First-principles data

## Al5As5GaP (space group P3m1), +1.2% biaxial strain in the (0001) plane
GW (G₀W₀@r2SCAN) results
theoretical band gap: 2.19 eV

## L12 Ni3Co (space group Pm-3m), +2.4% biaxial strain in the (001) plane
MEAM (force field) results
remark: without LO-TO splitting
ω_max(Γ): 313 1/cm

## AgC2F6O6Se2 (space group P-1)
r2SCAN+D3(BJ) results
E_f: -0.99 eV atom⁻¹

## GaMg3O6Sc (space group R3m)
r2SCAN+D3(BJ)-ATM results
E_f: -2.96 eV atom⁻¹

## AgIn2Pt (space group P4/mmm)
WC results
remark: doubtful: it relaxed to a cell whose proportions differ from the given one's by over 8%; without LO-TO splitting
ω_max(Γ): 180 1/cm

## wurtzite ZnS (space group P63mc), +1% biaxial strain in the (10-10) plane
r2SCAN meta-GGA results
cell volume per atom: 19.8 Å³/atom
experiment: unstrained ZnS (P63mc): volume 19.81 Å³/atom (diffraction)

## AgBaCaCu (space group Amm2), on the lattice of BaCaAuAg
HSE06 hybrid DFT results
theoretical band gap: 0.00 eV

## Ca2P2PdZn (space group P-6m2)
HSE06 hybrid DFT results
electronic density of states near the Fermi level (within about 0.2 eV): 0.326 states/eV per atom

## KSbS2 (space group C2/c)
PET-MAD-S 1.6+D3(BJ) (machine-learned potential) results
cell volume per atom: 28.6 Å³/atom

## In2PSb (space group R3m)
PET-MAD-S 1.6 (machine-learned potential) results
lowest Γ-point phonon frequency excluding acoustic modes (imaginary reported as negative): 30.38 1/cm

## AgCs3K2Sb2 (space group R-3m)
r2SCAN+D4 results
cell volume per atom: 41.3 Å³/atom

## AgAsBa2 (space group R-3m)
LDA (VWN) results
theoretical minimum direct band gap: 0.703 eV